* AlBNSb [P-6m2], on the lattice of AlBNAs: PET-MAD-S 1.6+D3(BJ) (machine-learned potential) (remark: doubtful: it relaxed to a cell whose proportions differ from the given one's by over 8%) elastic constant C11 521.0 GPa, elastic constant C12 355.1 GPa, elastic constant C13 21.05 GPa, elastic constant C33 19.95 GPa, elastic constant C44 -13.49 GPa
* CdGeBr6 [R3], at the lattice parameters of CdSnBr6: PBE+D3(BJ) (remark: without LO-TO splitting) top optical phonon 218 cm⁻¹
* Al2W [I4/mmm]: r²SCAN density of states within about 0.2 eV of the Fermi level 0.740 states/eV per atom, mean Fermi velocity 3.941 10⁵ m/s
* ordered Mo0.25W0.75S2 [Imm2], ε_biax = +1.6% in the (001) plane: PBE+D3(BJ) volume 17.9 Å³ per atom
* α-divanadium pentoxide [Pmmn], ε_biax = +1% in the (100) plane: GGA-PBEsol hole mass (harmonic mean over directions) 3.216 m_e, energy relative to the unstrained cell 0.668 meV/atom, mean in-plane stress, positive in tension 1.030 GPa
* IrO2 [P42/mnm], -2.25% biaxial strain in the (001) plane, other dimensions held: PET-OMat-S (machine-learned potential) energy relative to the unstrained cell 20.15 meV/atom, mean in-plane stress, positive in tension -13.84 GPa
* cubic strontium titanium trioxide [Pm-3m], ε_biax = +1% in the (001) plane: GGA-PBE lowest optical phonon at the zone centre (negative if imaginary) -182.6 cm⁻¹, mean electronic relative permittivity 6.367 [experiment: unstrained SrTiO3 (Pm-3m): electronic permittivity 6.2 (square of refractive index)]
* rock-salt ScN [Fm-3m], at 15 GPa: GGA-PBEsol volume 10.5 Å³ per atom [experiment: ScN (Fm-3m) at ambient pressure: volume 11.39 Å³/atom (diffraction)]